{"compound": "NaNO2", "space_group": "Imm2", "system": "-0.5% biaxial strain in the (010) plane", "method": "GGA-PBEsol", "strain-induced change in total energy [meV per atom]": 0.257, "half-trace of the in-plane stress tensor (compression negative) [GPa]": -0.261}
{"compound": "fluorite-type PtGa₂", "system": "at 4 gigapascals", "method": "GGA-PBEsol", "calculated energy band gap [eV]": 0.00, "experiment": "PtGa2 (CaF2 type, Fm-3m) at ambient pressure: band gap = 0 eV (a metal, no gap)"}
{"compound": "ordered Ge₀.₅Sn₀.₅C", "space_group": "P4̄m2", "method": "HSE06@PBE", "calculated energy band gap [eV]": 2.06}
{"compound": "Zr", "space_group": "Fm-3m", "method": "PW91", "remark": "doubtful: it includes the strain energy of another functional's geometry", "energy with respect to the hexagonal close-packed structure [meV per atom]": 38.23}
{"compound": "omega-phase titanium", "system": "uniaxial strain ∥ [11̄00]: -1%", "method": "LDA", "volume per atom [Å³/atom]": 15.7, "experiment": "unstrained Ti (P63/mmc): volume = 17.64 Å³/atom (diffraction)"}
{"compound": "B2 WMo", "space_group": "Pm-3m", "method": "GGA-PBEsol", "ρ(300 K) [uOhm cm]": 5.8}
{"compound": "InBNAs", "space_group": "R3m", "method": "LDA", "average band velocity magnitude at EF [10⁵ m/s]": 9.683}
{"compound": "MgPb₂S₂Se", "space_group": "I4/mmm", "method": "PET-OMAD-S (machine-learned potential)", "K0 [GPa]": 52}
{"compound": "B3 beryllium telluride", "method": "PET-OMAD-S+D3(BJ) (machine-learned potential)", "volume per atom [Å³/atom]": 21.3}
{"compound": "MgCNi₃", "space_group": "Pm3̄m", "system": "(001) in-plane biaxial strain of -3.6%", "method": "revPBE", "volume per atom [Å³/atom]": 10.8}
{"compound": "ordered CdS₀.₅Se₀.₅", "space_group": "P4̄m2", "system": "(001) in-plane biaxial strain of -2.4%, no out-of-plane cell relaxation", "method": "HSE06@PBE", "calculated Eg (direct) [eV]": 1.719}
{"compound": "rock-salt HfC", "space_group": "Fm-3m", "system": "+1.5% uniaxial strain along [001]", "method": "GGA-PBEsol", "lowest Γ-point phonon frequency excluding acoustic modes (imaginary reported as negative) [cm-1]": 407.3, "ρab (phonon-limited, 300 K) [uOhm cm]": 13.81, "c-axis electron-phonon resistivity at room temperature [uOhm cm]": 14.93, "total EPC strength λ": 0.186, "electronic mean free path ℓ at room temperature [nm]": 22.72, "experiment": "unstrained HfC (Fm-3m): resistivity = 37 μΩ cm (298 K); unstrained HfC (cubic (A1), Fm-3m): resistivity = 37 μΩ cm"}
{"compound": "RuTe2", "space_group": "Pa-3", "method": "PET-OMAD-S (machine-learned potential)", "K0 [GPa]": 111}
{"compound": "Ni₃Ti₂S₂", "space_group": "R3̄m", "method": "PET-OMat-S (machine-learned potential)", "lowest Γ-point phonon frequency excluding acoustic modes (imaginary reported as negative) [cm-1]": -77.34}
{"compound": "NiAs-type PtSn", "space_group": "P6₃/mmc", "method": "optB88-vdW", "volume per atom [Å³/atom]": 20.9, "experiment": "volume = 19.78 Å³/atom (diffraction)"}
{"compound": "rock-salt lead telluride", "space_group": "Fm3̄m", "system": "(001) in-plane biaxial strain of +2.25%", "method": "GGA-PBEsol", "density [g/cm³]": 7.967, "⟨dNN⟩ [Å]": 3.216, "shortest Te–neighbor distance in the first coordination shell [Å]": 3.216, "distance from tellurium to the furthest atom in its first coordination sphere [Å]": 3.294, "perpendicular strain ε⊥ along the (001) normal [%]": -0.150, "experiment": "unstrained PbTe (altaite, Fm-3m): density = 8.2459 g/cm³ (298 K, X-ray)"}
{"compound": "NiPtCu₂", "space_group": "I4/mmm", "method": "r²SCAN", "K0 [GPa]": 204}
{"compound": "Ag2H", "space_group": "P-3m1", "method": "GGA-PBEsol", "density [g/cm³]": 9.969, "⟨dNN⟩ [Å]": 2.116, "unit-cell parameter a [Å]": 2.921, "c lattice constant [Å]": 4.887, "⟨d⟩ from the H site to its 6 NNs [Å]": 2.116}
{"compound": "CuAu-ordered In₀.₅Ga₀.₅Sb", "space_group": "P4̄m2", "method": "PET-OMAD-S (machine-learned potential)", "isotropic aggregate VS [km s⁻¹]": 2.001, "Debye temperature derived from elastic moduli [K]": 210.0}
{"compound": "NiGa", "space_group": "Pm3̄m", "system": "using the RuGa cell parameters", "method": "GGA-PBEsol", "isotropic aggregate VS [km s⁻¹]": 1.875, "Debye temperature derived from elastic moduli [K]": 264.8}
{"compound": "RuTi₂C₂N", "space_group": "P3̄m1", "method": "GGA-PBEsol", "K0 [GPa]": 300}
{"compound": "Mg2Si", "space_group": "Fm-3m", "system": "-1.5% uniaxial strain along [001]", "method": "r2SCAN+rVV10", "volume per atom [Å³/atom]": 20.8, "experiment": "unstrained Mg2Si (Fm-3m): volume = 21.22 Å³/atom (diffraction)"}
{"compound": "NiAs-type magnesium selenide", "method": "PBEsol on HSE06 bands + SOC", "isotropic average of the electron mobility at room temperature [cm² V⁻¹ s⁻¹]": 123.3, "ab-plane electron mobility μe at room temperature [cm² V⁻¹ s⁻¹]": 113.5, "mobility of electrons parallel to the c axis at room temperature [cm² V⁻¹ s⁻¹]": 142.9, "p-type carrier mobility at room temperature (orientational average) [cm² V⁻¹ s⁻¹]": 21.30, "basal-plane μp at room temperature [cm² V⁻¹ s⁻¹]": 26.58, "c-axis μp at room temperature [cm² V⁻¹ s⁻¹]": 10.72}
{"compound": "CaF2", "space_group": "Fm-3m", "system": "+2% biaxial strain in the (111) plane, other dimensions held", "method": "PBE+D3", "directional harmonic mean hole mass ⟨1/mh*⟩⁻¹ [m₀]": 2.097, "strain-induced change in total energy [meV per atom]": 5.774, "half-trace of the in-plane stress tensor (compression negative) [GPa]": 3.142}
{"compound": "lead(II) sulfide", "space_group": "P4₂/mmc", "method": "r²SCAN", "near-Fermi-level density of states (DOS, window half-width ≈ 0.2 eV) [states/eV per atom]": 0.550, "average band velocity magnitude at EF [10⁵ m/s]": 3.244}
{"compound": "rutile ruthenium(IV) oxide", "system": "uniaxial strain ∥ [110]: +1.5%", "method": "SevenNet-0 (machine-learned potential)", "volume per atom [Å³/atom]": 10.9, "experiment": "unstrained RuO2 (P42/mnm): volume = 10.46 Å³/atom (diffraction)"}
{"compound": "cubic KTO", "method": "LDA", "volume per atom [Å³/atom]": 12.3, "experiment": "volume = 12.69 Å³/atom (298 K, diffraction)"}
{"compound": "In2AlAsSb2", "space_group": "I-4m2", "method": "r2SCAN+rVV10", "remark": "doubtful: it includes the strain energy of another functional's geometry", "formation energy [eV atom⁻¹]": -0.25}
{"compound": "Ti₂In", "space_group": "I4/mmm", "method": "GGA-PBEsol", "near-Fermi-level density of states (DOS, window half-width ≈ 0.2 eV) [states/eV per atom]": 1.134, "average band velocity magnitude at EF [10⁵ m/s]": 2.578, "free-carrier plasma energy averaged over all directions [eV]": 3.990, "Drude plasma frequency for light polarized in the basal plane [eV]": 4.171, "⟨ρλ⟩ (orientational average) [10⁻¹⁶ Ω m²]": 10.19, "in-plane ρ0 × λ (⊥ c) [10⁻¹⁶ Ω m²]": 8.951}
{"compound": "2H-copper gallium oxide", "space_group": "P6₃/mmc", "method": "GGA-PBEsol", "elastic constant C33 [GPa]": 504.7, "elastic constant C44 [GPa]": 30.47, "Poisson's ratio (Hill)": 0.337, "isotropic aggregate VP [km s⁻¹]": 6.346, "isotropic aggregate VS [km s⁻¹]": 3.146, "Debye temperature derived from elastic moduli [K]": 474.0}
{"compound": "PtCuAl₄", "space_group": "I422", "method": "GGA-PBEsol", "volume per atom [Å³/atom]": 15.2}
{"compound": "ordered Al₀.₂₅Ga₀.₇₅Sb", "space_group": "P4̄3m", "method": "HSEsol", "remark": "doubtful: it includes the strain energy of another functional's geometry", "excess enthalpy over a mechanical mixture of F4̄3m GaSb and F4̄3m AlSb [meV per atom]": 1.893}